[PBEsol] AgNaO4 (P2/m), cell parameters taken from NaLiO4: calculated band gap = 0.00 eV
[RPBE] ReRh3 (P63/mmc): calculated band gap = 0.00 eV
[LDA] tetragonal S2Si (I-42d), biaxially strained by +1.5% in the (001) plane, cell otherwise fixed: lowest optical phonon at the zone centre (negative if imaginary) = 114.5 cm⁻¹, mean electronic relative permittivity = 5.598, long-wavelength refractive index (mean over directions) = 2.366, birefringence (extraordinary less ordinary index) = 0.031
[PBE] alpha-O2Te, biaxially strained by -1.6% in the (001) plane: lowest optical phonon at the zone centre (negative if imaginary) = 56.03 cm⁻¹, mean electronic relative permittivity = 5.695, long-wavelength refractive index (mean over directions) = 2.386, birefringence (extraordinary less ordinary index) = 0.167; vs experiment: unstrained O2Te (P41212): refractive index = 2.35; unstrained O2Te (alpha, tetragonal paratellurite, P41212): electronic permittivity = 5.38 (single crystal, along c, 300 K, FT-IR reflectance); unstrained O2Te (paratellurite, P41212): size of the birefringence = 0.16 (single crystal, at 589 nm)
[PBEsol] ordered W0.5Mo0.5Si2 (C2/m): density of states within about 0.2 eV of the Fermi level = 0.085 states/eV per atom
[LDA] ordered In0.75Ga0.25As (Pm): formation energy = -0.21 eV per atom
[PBEsol] AlIn2Lu (P4/mmm): bulk modulus = 70 GPa
[PBE] AsBiO4 (Cmmm): formation energy = -1.01 eV per atom; vs experiment: AsBiO4 (phase not stated): formation enthalpy = -795.21 kJ/mol (298.15 K)
[PBE] D03 AlFe3: volume = 12.0 Å³ per atom
[PBE] C3WZr2 (I4/mmm): formation energy = -0.57 eV per atom
[GFN1-xTB (tight binding)] ordered Sn0.125Si0.375Ge0.5 (P3m1), strained +1.5% in shear between [0001] and [1-100]: density of states within about 0.2 eV of the Fermi level = 0.089 states/eV per atom, energy relative to the unstrained cell = 0.445 meV/atom, shear stress = 0.391 GPa
[r2SCAN] CPbSiSn (P3m1): density of states within about 0.2 eV of the Fermi level = 0.306 states/eV per atom
[PBE] N3NbTaV (P3m1): calculated band gap = 0.00 eV
[PBE] β-Ge3N4 (P63/m) (remark: without LO-TO splitting): highest zone-center phonon = 867 cm⁻¹; vs experiment: Ge3N4 (Fd-3m): highest zone-centre phonon = 856 cm⁻¹ (powder, Raman spectroscopy)
[PBE] C3Nb2Ta (Immm): formation energy = -0.63 eV per atom
[r2SCAN] cubic Laves phase Au2Pb, biaxially strained by -2% in the (001) plane (remark: doubtful): energy relative to the unstrained cell = 5.548 meV/atom